DFT results

Ag3 P1 S2 Te2 (No. 7) | r²SCAN | mean atomic volume: 26.3 Å3/atom
BiNbO4 (C2/c) | HSE06 | mean atomic volume: 13.1 Å3/atom; vs expt.: BiNbO4 (P-1): volume = 13.55 Å³/atom (diffraction)
Hf1 N2 Sc1 (No. 123) | r²SCAN | mean atomic volume: 11.4 Å3/atom
Al1 Cu1 Pt2 (No. 47) | r2SCAN+SOC | mean atomic volume: 13.7 Å3/atom
ordered GaTe0.625Se0.25S0.125 (No. 6) | r2SCAN+D3(BJ) | mean atomic volume: 28.0 Å3/atom
Ag1 Al8 Au4 Pt3 (No. 1) | PET-OMat-S (machine-learned potential) | mean atomic volume: 17.0 Å3/atom
ordered CuNiZn2Si0.5Ge0.5 (No. 10) | r2SCAN+rVV10 | mean atomic volume: 13.4 Å3/atom
V5Mo (Cmmm) | r²SCAN | mean atomic volume: 13.7 Å3/atom
BaLu2NiO5 (Immm) | PBEsol (remark: doubtful) | mean atomic volume: 12.8 Å3/atom; vs expt.: BaLu2NiO5 (Pnma): volume = 13.13 Å³/atom (diffraction)
Hf2PdH2 (I4/mmm) | r²SCAN | mean atomic volume: 12.5 Å3/atom
Br4 I2 Rb2 Te1 (No. 87) | PBEsol | mean atomic volume: 37.1 Å3/atom
Ir1 Ni1 O4 (No. 109) | PBEsol | mean atomic volume: 9.8 Å3/atom
O1 Sc2 Sn2 Ti2 (No. 139) | PBEsol | mean atomic volume: 17.9 Å3/atom
Br1 Cl5 Cs2 Os1 (No. 107) | r²SCAN | mean atomic volume: 31.3 Å3/atom
P1 Pt2 Te3 (No. 164) | MACE-MPA-0 (machine-learned potential) | mean atomic volume: 25.4 Å3/atom
Ag1 Ba1 Ga1 Zn2 (No. 5) | PET-MAD-S 1.6 (machine-learned potential) (remark: doubtful) | mean atomic volume: 22.5 Å3/atom